Calculated properties

Calculations on orthorhombic Cu5Au in Cmmm with r²SCAN yield a V/N of 12.5 Å³ per atom. Calculations on beta-Sn with r²SCAN yield a V/N of 27.6 Å³ per atom. As measured, it has a volume of 27.05 Å³/atom (diffraction). Calculations on Zn2AsI in I-42d with r²SCAN+rVV10 yield a V/N of 26.8 Å³ per atom. Calculations on monoclinic Mn4CoNi3Ge4 in Pm with r²SCAN yield a V/N of 13.3 Å³ per atom. Calculations on rhombohedral BiGeTe3 in R-3 with r²SCAN+D4 yield a V/N of 34.4 Å³ per atom. Calculations on NaCa4B3N6 in Im-3m with r²SCAN yield a V/N of 13.4 Å³ per atom. Calculations on hexagonal TiAs in P63/mmc with r²SCAN yield a V/N of 17.3 Å³ per atom. Calculations on orthorhombic MgNi2P in Pnma with r²SCAN yield a V/N of 12.6 Å³ per atom.